{"formula": "strontium niobium oxynitride (SrNbO2N)", "sg": "I4/mcm", "xc": "r2SCAN meta-GGA", "calculated least direct gap [eV]": 0.64, "experiment": "band gap = 1.8 eV (perovskite, powder, UV-vis diffuse reflectance spectroscopy)"}